Simulation summary

Hf2CoNi2Si4 (space group Imm2) (at 5 GPa) was studied in SCAN, where its average volume per atom equals 14.5 Å3/atom.
Within DFT (PBEsol), CuN2RbTi (space group P-4m2) (-1.6% biaxial strain in the (110) plane) is found to have an average volume per atom of 15.9 Å3/atom.
Within PET-MAD-S 1.6+D3(BJ) (machine-learned potential), In3Ga2AlP6 (space group P3m1) (-2.4% biaxial strain in the (0001) plane) is found to have an average volume per atom of 21.9 Å3/atom.
As3B4In3Sb4 (space group R3m) was studied in DFT (PBE), where its average volume per atom equals 22.9 Å3/atom.
Experiment gives Ag5PS4Cl2 (Amm2) a volume of 21.53 Å³/atom (diffraction). Ag5PS4Cl2 (space group Amm2) was studied in MACE-MPA-0 (machine-learned potential), where its average volume per atom equals 22.6 Å3/atom.
C3GeSn4 (space group R3m) (+1.6% biaxial strain in the (0001) plane) was studied in rev-vdW-DF2, where its average volume per atom equals 19.4 Å3/atom.
BaO6SrTi2 (space group Pm) (+1.5% uniaxial strain along [100]) was studied in rigid-ion Morse (force field) (remark: doubtful), where its average volume per atom equals 12.5 Å3/atom.
Within DFT-LDA, Hg6ZnS7 (space group I-4m2) (at 1 GPa) is found to have an average volume per atom of 23.5 Å3/atom.
GePb2Si (space group R3m) was studied in DFT (PBEsol), where its average volume per atom equals 30.4 Å3/atom.
Al5GaN6 (space group R3) was studied in SevenNet-l3i5 (machine-learned potential), where its average volume per atom equals 10.8 Å3/atom.
AlBiGaN (space group Pmm2) was studied in rSCAN, where its average volume per atom equals 19.5 Å3/atom.
N2TaTi (space group R-3m) was studied in DFT (PBE), where its average volume per atom equals 10.2 Å3/atom.
Hg2MgSeTe2 (space group Imm2) was studied in DFT (PBE), where its average volume per atom equals 33.6 Å3/atom.
Within PET-OMat-S (machine-learned potential), Fe5GeNiSn (space group Amm2) is found to have an average volume per atom of 12.9 Å3/atom.
Within DFT (PBE), CrN4NbTa2 (space group P3m1) (-0.75% biaxial strain in the (11-20) plane) is found to have an average volume per atom of 12.4 Å3/atom.
CsCaH3 (space group Pm-3m) (-1% biaxial strain in the (111) plane) was studied in DFT-LDA, where its average volume per atom equals 17.6 Å3/atom.
Within DFT-LDA, Ge2Pt6Si (space group P-62m) is found to have an average volume per atom of 14.7 Å3/atom.
Within DFT (PBEsol), GeS2Sn4Te3 (space group I4mm) (at 1 GPa) is found to have an average volume per atom of 26.9 Å3/atom.
Ta3CB2 (space group Amm2) was studied in optB88-vdW, where its average volume per atom equals 12.2 Å3/atom.
When AlCuO2 (P63/mmc) is measured, the volume is 9.99 Å³/atom (diffraction). 2H-AlCuO2 was studied in SevenNet-l3i5+D3(BJ) (machine-learned potential), where its average volume per atom equals 10.0 Å3/atom.
Within SevenNet-0 (machine-learned potential), In4P3Sb (space group Amm2) (-1.2% uniaxial strain along [010]) is found to have an average volume per atom of 28.7 Å3/atom.
Within MEAM (force field), NiPd (space group R-3m) (-1.5% biaxial strain in the (0001) plane) is found to have an average volume per atom of 12.9 Å3/atom.
BInN2 (space group P3m1) was studied in DFT-LDA, where its average volume per atom equals 9.7 Å3/atom.
Bi3SbTe6 (space group R3m) was studied in PBE+D3(BJ), where its average volume per atom equals 33.1 Å3/atom.
Within DFT (PBE), Ir9Ni3C5 (space group P-62m) is found to have an average volume per atom of 11.6 Å3/atom.
CdO5Zn4 (space group Cm) (-0.8% biaxial strain in the (001) plane) was studied in MACE-MPA-0 (machine-learned potential), where its average volume per atom equals 13.1 Å3/atom.
When unstrained MgTe (P63mc) is measured, the volume is 33.00 Å³/atom (diffraction). Within DFT (PBEsol), wurtzite MgTe (space group P63mc) (+1% biaxial strain in the (0001) plane) is found to have an average volume per atom of 34.3 Å3/atom.
GaMg4Re (space group F-43m) was studied in AM05, where its average volume per atom equals 17.9 Å3/atom.
In the lab, BaMnSb2 (I4/mmm) shows a volume of 31.22 Å³/atom (diffraction). BaMnSb2 (space group I4/mmm) was studied in DFT-LDA, where its average volume per atom equals 28.0 Å3/atom.
CdZnS2 (space group P3m1) (+2.4% biaxial strain in the (0001) plane) was studied in DFT (PBE), where its average volume per atom equals 23.7 Å3/atom.
Within rev-vdW-DF2, CrTaS4 (space group P-6m2) (at 2 GPa) is found to have an average volume per atom of 17.0 Å3/atom.
Experimentally, unstrained SeZn (F-43m) has a volume of 22.55 Å³/atom (diffraction). SeZn (+1.5% biaxial strain in the (001) plane) was studied in Stillinger-Weber (force field), where its average volume per atom equals 23.1 Å3/atom.